- In2AsP (P4/mmm): GFN1-xTB (tight binding) cell volume per atom 19.7 Å³ per atom
- Ti2Fe3Al (No. 123), +3% uniaxial strain along [001]: EAM (force field) cell volume per atom 14.0 Å³ per atom
- BaCaAl4Se4Te4 (No. 21): PET-MAD-S 1.6 (machine-learned potential) cell volume per atom 31.0 Å³ per atom
- HfTa (Pm-3m), -2.25% biaxial strain in the (001) plane: DFT (r2SCAN) cell volume per atom 19.9 Å³ per atom
- UNi5 (No. 216): LDA+SOC cell volume per atom 12.0 Å³ per atom
- scheelite-type CaMoO4 (I41/a): hybrid DFT (HSE06) cell volume per atom 13.1 Å³ per atom [experiment: volume = 12.99 Å³/atom (298 K, diffraction)]
- TaMo2B2 (No. 127), +0.8% biaxial strain in the (001) plane: PET-OMat-S (machine-learned potential) cell volume per atom 12.0 Å³ per atom
- Hf5VC6 (No. 12): DFT-PBEsol cell volume per atom 11.6 Å³ per atom